Calculated properties

Measurements on Te (P3121) at ambient pressure find a volume of 34.00 Å³/atom (diffraction). When Te (C2/m) (at a pressure of 1 GPa) is calculated with DFT (PBEsol), the volume is 30.4 Å³/atom.

In the lab, unstrained CuAlSe2 (I-42d) shows a volume of 21.54 Å³/atom (diffraction). When chalcopyrite CuAlSe2 ((001) plane strained biaxially by +3%) is calculated with DFT (PBE), the volume is 22.8 Å³/atom.

We ran SevenNet-0 (machine-learned potential) on PbTi2SnS6 (P4/mmm) and found that its volume is 21.1 Å³/atom.

When AgI (P6mm) is measured, the volume is 34.45 Å³/atom (diffraction). When B2 AgI is calculated with vdW-DF, the volume is 31.2 Å³/atom.

We ran Stillinger-Weber (force field) on Zn6S5Se (P3m1) and found that its volume is 20.3 Å³/atom.

When SnGe3Si8 (P3m1) ((0001) plane strained biaxially by +2.4%) is calculated with MACE-MPA-0 (machine-learned potential), the volume is 23.1 Å³/atom.

When Ru2Ni (C2/m) is calculated with DFT (PBEsol), the volume is 12.5 Å³/atom.

When SrSnO3 (Pnma) at ambient pressure is measured, the volume is 13.07 Å³/atom (diffraction). When tetragonal perovskite SrSnO3 (at a pressure of 2.5 GPa) is calculated with r2SCAN meta-GGA, the volume is 13.1 Å³/atom.

When Sr2MnFeO6 (P4/mmm) is calculated with DFT (PBE), the volume is 11.4 Å³/atom.

As measured, unstrained Zn3P2O8 (C2/c) has a volume of 12.80 Å³/atom (diffraction). When gamma-Zn3P2O8 (P21/c) (+1% uniaxial strain along [010]) is calculated with PET-OMAD-S (machine-learned potential), the volume is 12.4 Å³/atom.

When Al2NP (R3m) (+0.8% uniaxial strain along [1-100]) is calculated with DFT (PBEsol), the volume is 15.0 Å³/atom.

When VMoN2 (P63/mmc) is calculated with PET-OMat-S (machine-learned potential), the volume is 9.4 Å³/atom.

We ran DFT (PBE) on Pt2Ni2GeSi3 (Pm) (+1% biaxial strain in the (010) plane) and found that its volume is 14.3 Å³/atom.

We ran GFN1-xTB (tight binding) on SnSi4C5 (I-4m2) and found that its volume is 11.7 Å³/atom.

When Co2PI (P-6m2) is calculated with DFT (PBE), the volume is 16.0 Å³/atom.

When Rb2MnSnO3 (Pnma) is calculated with PBE+U, the volume is 24.5 Å³/atom.